Computed values

CrSiTe3 (space group R-3), +2.4% uniaxial strain along [1-100] by HISS => magnetic moment 0.60 μB/atom [experiment: unstrained CrSiTe3 (R-3): saturation moment per atom = 0.56 μB (single crystal, 2 K, vibrating sample magnetometry)]
rhombohedral ThOHBr (space group No. 166), on the lattice of ThOHCl by HSE06+D3(BJ) => calculated band gap 4.25 eV
trigonal tin monosulfide (space group No. 156), +0.75% biaxial strain in the (0001) plane by DFT-LDA => calculated smallest direct gap 1.117 eV [experiment: unstrained SnS (α, orthorhombic): smallest direct gap = 1.3 eV]
FeRh2In (space group R-3m), +1% biaxial strain in the (0001) plane by SevenNet-0 (machine-learned potential) (remark: not the ground state) => highest zone-centre vibration of the computed cell 182.8 cm⁻¹, energy relative to the unstrained cell 1.923 meV/atom, mean in-plane stress, positive in tension 2.052 GPa
α-vanadium pentoxide (space group No. 59), +3% biaxial strain in the (100) plane, other dimensions held by DFT (PBEsol) => lowest optical phonon at the zone centre (negative if imaginary) 68.84 cm⁻¹, mean electronic relative permittivity 5.230, long-wavelength refractive index (mean over directions) 2.287 [experiment: unstrained V2O5 (Pmmn): electronic permittivity = 4, refractive index = 2.42]
BaSrMgB2S6 (space group Cm) by PET-MAD-S 1.6 (machine-learned potential) (remark: doubtful: the cell and its end members may not have kept one structure) => energy of mixing from Ba2MgB2S6 and Sr2MgB2S6 in the C2/m structure 3.490 meV/atom
gamma-tellurium dioxide by HSE06 hybrid DFT => calculated band gap 4.24 eV [experiment: TeO2 (α, P41212): optical gap = 3.75 eV]
ilmenite-type zinc metatitanate (space group No. 148) by r2SCAN meta-GGA => lattice constant a 5.071 Å, lattice constant c 13.87 Å, density 5.199 g/cm³, mean distance to the nearest neighbour 1.900 Å, shortest distance from Ti to its first shell of neighbours 1.871 Å, longest distance from Ti to its first shell of neighbours 2.086 Å [experiment: a = 5.079, c = 13.927 Å (ilmenite), density = 5.12 g/cm³ (298 K)]
IrLiIn2 (space group Fm-3m), on the lattice of IrRhIn2 by r2SCAN meta-GGA => mean distance to the nearest neighbour 2.784 Å, mean distance from the Li site to its 8 nearest neighbours 2.784 Å
orthorhombic Zr3NiO (space group No. 63), -1% biaxial strain in the (001) plane by r2SCAN meta-GGA => lowest optical phonon at the zone centre (negative if imaginary) 90.16 cm⁻¹
cubic CaAg2In (space group No. 225) by DFT (PBEsol) (remark: doubtful) => mean Fermi velocity 8.046 10⁵ m/s
orthorhombic Sc2Ga3N5 (space group No. 44) by r2SCAN meta-GGA => volume 12.5 Å³/atom
Ta2AlC MAX phase (space group P63/mmc), -3% biaxial strain in the (11-20) plane by LAK => calculated band gap 0.00 eV [experiment: unstrained Ta2AlC (211 MAX phase, P63/mmc): band gap = 0 eV (a metal, no gap)]
orthorhombic CsKAgAs (space group No. 40) by DFT (PBEsol) => bulk modulus 20 GPa
rhombohedral Li4BaSb2 (space group No. 166) by DFT-LDA => hole mass (harmonic mean over directions) 0.317 m_e
orthorhombic CaGaAlSe4 (space group No. 63) by PET-OMat-S (machine-learned potential) => elastic Debye temperature 224.2 K